First-principles data

Crystal  Symmetry  System  Theory  Remark  Result  observed
barium zinc tin silicide BaZnSnSi2  I-4m2, no. 119  -  vdW-DF3-opt1  doubtful: it includes the strain energy of another functional's geometry  formation energy -0.2 eV/atom  -
tin mercury zinc sulfide Sn2Hg2ZnS5  R3m, no. 160  -  PET-MAD-S 1.6 (machine-learned potential)  without LO-TO splitting  highest zone-center phonon 306 cm-1  -
D022 Al3Ta  I4/mmm, no. 139  -1% biaxial strain in the (001) plane  hybrid DFT (HSE06)  -  volume 15 Å³/atom  unstrained Al3Ta (I4/mmm): volume = 15.75 Å³/atom (293 K, diffraction)
lanthanum nitride LaN  Fddd, no. 70  on the lattice of LaO  DFT (PBEsol)  -  calculated band gap 0.0 eV  -
Ir-Cu-Ga compound IrCu2Ga  P4/mmm, no. 123  -  DFT (LDA)  -  volume 12 Å³/atom  -
CaMgF4  I41/a  -  DFT (PBEsol)  -  calculated band gap 6.9 eV  -
chalcopyrite AgAlTe2  -  -1.6% uniaxial strain along [110]  DFT (r2SCAN)  -  mean transverse strain 0.537 %  -
Al2PSb  Cm, no. 8  -  hybrid DFT (HSE06)  -  formation energy -0.5 eV/atom  -
VGeS4  I41md  -  DFT (PBEsol)  -  formation energy -0.5 eV/atom  -
Mg-Co-Ag compound Mg2CoAg  P4/mmm, no. 123  on the lattice of Mg2PtAg  DFT (LDA)  doubtful  mean Fermi velocity 3.487 10⁵ m/s  -
BiSTe  C2/m, no. 12  -  PET-OMAD-S (machine-learned potential)  -  bulk modulus 29 GPa  -
CGe3Si3Ta  Pmm2, no. 25  -  hybrid DFT (HSE06)  -  formation energy 0.3 eV/atom  -
Al3As2InP2  Amm2, no. 38  +3.6% uniaxial strain along [100]  hybrid DFT (HSE06)  -  calculated band gap 2.0 eV  -
ZrRu4Ga3  P4/mmm  -  DFT (PBEsol)  -  volume 14 Å³/atom  -
Ti-W-Rh compound Ti2WRh  P4/mmm, no. 123  -  hybrid DFT (HSE06)  -  lowest optical phonon at the zone centre (negative if imaginary) 134.3 cm⁻¹  -
chalcopyrite AgGaS2  -  +1.5% uniaxial strain along [001]  DD-r2SCANH  -  calculated band gap 2.6 eV  unstrained AgGaS2 (I-42d): band gap = 2.58 eV
Pd-Ni-Sn compound PdNi2Sn4  R-3m, no. 166  at 4 GPa  DFT (r2SCAN)  -  lattice constant a 4.106 Å; lattice constant c 26.52 Å; density 8.986 g/cm³; mean distance to the nearest neighbour 2.590 Å; shortest distance from Pd to its first shell of neighbours 2.621 Å; longest distance from Pd to its first shell of neighbours 2.740 Å  -
Al4AsIn2P3Sb2  C2, no. 5  -  DFT (PBEsol)  -  formation energy -0.3 eV/atom  -
chromium aluminum germanide Cr6AlGe  Pm-3, no. 200  -  r2SCAN+SOC  -  density of states within about 0.2 eV of the Fermi level 0.725 states/eV per atom  -
IrNiCu  I4mm  on the lattice of CoNiCu  hybrid DFT (HSE06)  -  density of states within about 0.2 eV of the Fermi level 0.619 states/eV per atom; mean Fermi velocity 4.241 10⁵ m/s  -
BaRhCoP2  I-4m2  -  DFT (LDA)  -  density of states within about 0.2 eV of the Fermi level 0.867 states/eV per atom  -
NbBS  R-3m  -  r2SCAN+D3(BJ)-ATM  -  volume 14 Å³/atom  -
Zr-Nb-Co compound Zr2NbCo2  Immm, no. 71  -  hybrid DFT (HSE06)  -  bulk modulus 164 GPa  -
cesium potassium iodide Cs2KI3  P-3m1, no. 164  -  hybrid DFT (HSE06)  -  density 3.466 g/cm³; mean distance to the nearest neighbour 3.761 Å; lattice constant a 5.357 Å; lattice constant c 13.22 Å; mean distance from the I site to its 6 nearest neighbours 3.800 Å  -
Lu2O2Se  P-3m1, no. 164  on the lattice of Y2O2Se  AM05  -  calculated smallest direct gap 1.988 eV  -
Ta-Mo-Ir compound Ta2MoIr  Fm-3m, no. 225  -  PET-MAD-S 1.6 (machine-learned potential)  -  volume 16 Å³/atom  -
tin germanide SnGe2  I4_1/amd, no. 141  -  vdW-DF-C09  doubtful: it includes the strain energy of another functional's geometry  formation energy 0.0 eV/atom  -
Mn-Re-Al compound MnReAl10  Imm2, no. 44  -  DFT (PBEsol)  -  transverse speed of sound in a polycrystal 3.790 km/s; elastic Debye temperature 515.3 K  -
Mg2Lu2Zr  I4/mmm  -  r2SCAN+SOC  -  density of states within about 0.2 eV of the Fermi level 0.669 states/eV per atom  -
CaPdH6  R-3m  -  hybrid DFT (HSE06)  -  density 3.425 g/cm³; mean distance to the nearest neighbour 1.729 Å; lattice constant a 4.621 Å; lattice constant c 12.00 Å; mean distance from the Ca site to its 12 nearest neighbours 2.556 Å  -
sodium cadmium iridium hydride NaCdIrH6  F-43m, no. 216  on the lattice of NaMgIrH6  SCAN  -  calculated smallest direct gap 4.464 eV  -
barium indium phosphide BaInP  P3m1, no. 156  -  DFT (r2SCAN)  -  lowest optical phonon at the zone centre (negative if imaginary) 88.95 cm⁻¹; mean lattice thermal conductivity at 300 K 3.306 W/(m K); lattice thermal conductivity across the c axis at 300 K 3.429 W/(m K); lattice thermal conductivity along the c axis at 300 K 3.061 W/(m K); mean lattice thermal conductivity at 300 K with a single isotope of each element 3.314 W/(m K)  -